PBEsol run on GeSiO4 (space group Cmmm), -1.5% biaxial strain in the (001) plane (remark: without LO-TO splitting) finished: highest optical phonon frequency at Γ = 903 cm-1
PET-OMat-S (machine-learned potential) run on orthorhombic HfZrNb3N5 (space group Imm2) (remark: without LO-TO splitting) finished: highest optical phonon frequency at Γ = 565 cm-1
PBEsol run on NbP (space group I41md) (remark: without LO-TO splitting) finished: highest optical phonon frequency at Γ = 394 cm-1; vs expt.: highest zone-centre phonon = 391 cm⁻¹ (single crystal, Raman at room temperature)
PBE run on MgO (space group F-43m), on the lattice of ZnO (remark: without LO-TO splitting) finished: highest optical phonon frequency at Γ = 488 cm-1; vs expt.: unstrained MgO (rocksalt, Fm-3m): highest zone-centre phonon = 401 cm⁻¹ (powder, IR absorption)
PBEsol run on MgCdS2 (space group I-42d) (remark: without LO-TO splitting) finished: highest optical phonon frequency at Γ = 349 cm-1
PBE run on alpha-NaAlO2 (space group R-3m), +2.4% biaxial strain in the (0001) plane (remark: without LO-TO splitting) finished: highest optical phonon frequency at Γ = 620 cm-1
LDA run on orthorhombic MgZnSeTe (space group Pmm2) (remark: without LO-TO splitting) finished: highest optical phonon frequency at Γ = 294 cm-1
PET-OMAD-S (machine-learned potential) run on CdBe5Se6 (space group P3m1) (remark: without LO-TO splitting) finished: highest optical phonon frequency at Γ = 561 cm-1
SevenNet-l3i5 (machine-learned potential) run on tetragonal YAlO3 (space group I4/mcm) (remark: without LO-TO splitting) finished: highest optical phonon frequency at Γ = 744 cm-1
PBEsol run on tetragonal LuAgS2 (space group I41/amd), +1.6% biaxial strain in the (100) plane (remark: without LO-TO splitting) finished: highest optical phonon frequency at Γ = 316 cm-1
MACE-MPA-0 (machine-learned potential) run on trigonal Cd5MgS3Se3 (space group P3m1) (remark: without LO-TO splitting) finished: highest optical phonon frequency at Γ = 339 cm-1
PET-OMat-S (machine-learned potential) run on rhombohedral ZnMnSeTe (space group R-3m) (remark: without LO-TO splitting) finished: highest optical phonon frequency at Γ = 192 cm-1
PBE run on Ge2SSe, 2D sheet (remark: without LO-TO splitting) finished: highest optical phonon frequency at Γ = 302 cm-1
PET-OMat-S+D3(BJ) (machine-learned potential) run on monoclinic HfPtS2Se2 (space group Pm) (remark: without LO-TO splitting) finished: highest optical phonon frequency at Γ = 327 cm-1
PET-OMAD-S (machine-learned potential) run on GeSi3 (space group R3m) (remark: without LO-TO splitting) finished: highest optical phonon frequency at Γ = 488 cm-1; vs expt.: Si0.75Ge0.25 (diamond-type random alloy, Fd-3m): highest zone-centre phonon = 502 cm⁻¹ (film, 300 K, Raman scattering)
PBEsol run on InAl3N4 (space group P3m1), -3.6% uniaxial strain along [0001], other dimensions held (remark: without LO-TO splitting) finished: highest optical phonon frequency at Γ = 841 cm-1
SevenNet-0+D3(BJ) (machine-learned potential) run on rhombohedral Na2TaNbO6 (space group R3), +3% biaxial strain in the (0001) plane (remark: without LO-TO splitting) finished: highest optical phonon frequency at Γ = 897 cm-1
MACE-MPA-0 (machine-learned potential) run on cubic FeAl (space group Pm-3m), -2% uniaxial strain along [001] (remark: without LO-TO splitting) finished: highest optical phonon frequency at Γ = 303 cm-1
rev-vdW-DF2 run on trigonal AlBNSb (space group P3m1) (remark: without LO-TO splitting) finished: highest optical phonon frequency at Γ = 831 cm-1
EAM (force field) run on hexagonal FePt2Ni (space group P-6m2) (remark: without LO-TO splitting) finished: highest optical phonon frequency at Γ = 265 cm-1
PBE run on rhombohedral NaTaS3 (space group R3c) (remark: without LO-TO splitting) finished: highest optical phonon frequency at Γ = 459 cm-1
PBEsol run on rhombohedral InGaP2 (space group R3m), on the lattice of InGaAs2 (remark: without LO-TO splitting) finished: highest optical phonon frequency at Γ = 299 cm-1; vs expt.: unstrained InGaP2 (alloy, F-43m): highest zone-centre phonon = 372 cm⁻¹ (infrared transmission)
MACE-MPA-0 (machine-learned potential) run on trigonal LaGdO3 (space group P3m1) (remark: without LO-TO splitting) finished: highest optical phonon frequency at Γ = 458 cm-1
PET-MAD-S 1.6 (machine-learned potential) run on cubic PtGe (space group F-43m) (remark: without LO-TO splitting) finished: highest optical phonon frequency at Γ = 228 cm-1
MACE-MPA-0 (machine-learned potential) run on orthorhombic TiWSi4 (space group Amm2) (remark: doubtful: it relaxed to a cell whose proportions differ from the given one's by over 8%; without LO-TO splitting) finished: highest optical phonon frequency at Γ = 413 cm-1
PBE run on cubic MgAg2In (space group Fm-3m) (remark: without LO-TO splitting) finished: highest optical phonon frequency at Γ = 188 cm-1
r²SCAN run on LiAg2Al (space group P4/mmm) (remark: without LO-TO splitting) finished: highest optical phonon frequency at Γ = 364 cm-1
PBEsol run on TiSiC2 (space group P3m1) (remark: without LO-TO splitting) finished: highest optical phonon frequency at Γ = 804 cm-1
MACE-MPA-0 (machine-learned potential) run on orthorhombic Fe2MnPd3Ni2 (space group Pmmm) (remark: not the ground state; without LO-TO splitting) finished: highest optical phonon frequency at Γ = 232 cm-1
PBEsol+D3(BJ) run on Ca3CS (space group Pm-3m) (remark: without LO-TO splitting) finished: highest optical phonon frequency at Γ = 419 cm-1
PBE run on BN, 2D sheet, -2.4% uniaxial strain along a shortest lattice vector (remark: without LO-TO splitting) finished: highest optical phonon frequency at Γ = 1412 cm-1
MACE-MPA-0 (machine-learned potential) run on Sr4AlGa3Si4H4 (space group P3m1) (remark: without LO-TO splitting) finished: highest optical phonon frequency at Γ = 1204 cm-1